First-principles data

UAlSi in I-4m2, #119 by DFT (r2SCAN) → average volume per atom 20.6 A^3/atom
Ni₂AuSn₄ in R-3m, #166 by DFT (r2SCAN) → average volume per atom 19.7 A^3/atom
CsCl-type IrGa in Pm-3m by DFT (PBE) → average volume per atom 14.3 A^3/atom [measured: volume 13.55 Å³/atom (diffraction)]
TaNi₂ in Fd-3m, #227 by DFT (r2SCAN) → average volume per atom 12.7 A^3/atom [measured: TaNi2 (I4/mmm): volume 13.11 Å³/atom (diffraction)]
α-MgH2 in P42/mnm by DFT (r2SCAN) → average volume per atom 10.0 A^3/atom [measured: volume 10.27 Å³/atom (diffraction)]
EuBi3O4Cl4 in Pmm2 by r2SCAN+rVV10 → average volume per atom 18.4 A^3/atom
ZnFe₂TcO₆ in R3, #146 by r2SCAN+U → average volume per atom 10.5 A^3/atom
Re₆Al₃As in P4/nmm, #129 by DFT (r2SCAN) → average volume per atom 14.9 A^3/atom
Cs₂CuBi in Cmcm, #63 by r2SCAN+rVV10 → average volume per atom 40.8 A^3/atom
CoFeF₆ in P2₁/c, #14 by r2SCAN+U → average volume per atom 12.4 A^3/atom
Cs₂PdTeO₅ in C2/m, #12 by DFT (r2SCAN) → average volume per atom 18.2 A^3/atom
Na₅Pd₃Pb₄ in P-62m, #189 by DFT (r2SCAN) → average volume per atom 24.7 A^3/atom